{"formula": "pretulite (scandium orthophosphate)", "xc": "r²SCAN+rVV10", "volume per atom [Å³/atom]": 10.4, "experiment": "volume = 10.50 Å³/atom (diffraction)"}
{"formula": "Ru2ZrSi", "sg": "Fm-3m", "xc": "DFT-r2SCAN", "volume per atom [Å³/atom]": 14.7}
{"formula": "W2Cd2K2Te4Br3Cl3", "sg": "P3, no. 143", "xc": "r²SCAN+rVV10", "volume per atom [Å³/atom]": 28.9}
{"formula": "CuRuSe4", "sg": "P21/c", "xc": "DFT-r2SCAN", "volume per atom [Å³/atom]": 18.5}
{"formula": "Al2Ni", "sg": "Fm-3m, no. 225", "xc": "DFT-r2SCAN", "volume per atom [Å³/atom]": 15.0}
{"formula": "AlBeTa", "sg": "P63/mmc, no. 194", "xc": "DFT-r2SCAN", "volume per atom [Å³/atom]": 13.7}
{"formula": "YZr2Pt2CuSb4", "sg": "Cc", "xc": "DFT-r2SCAN", "volume per atom [Å³/atom]": 21.3}
{"formula": "VCuRb2O4", "sg": "Pmn21, no. 31", "xc": "DFT-HSE06", "volume per atom [Å³/atom]": 23.7}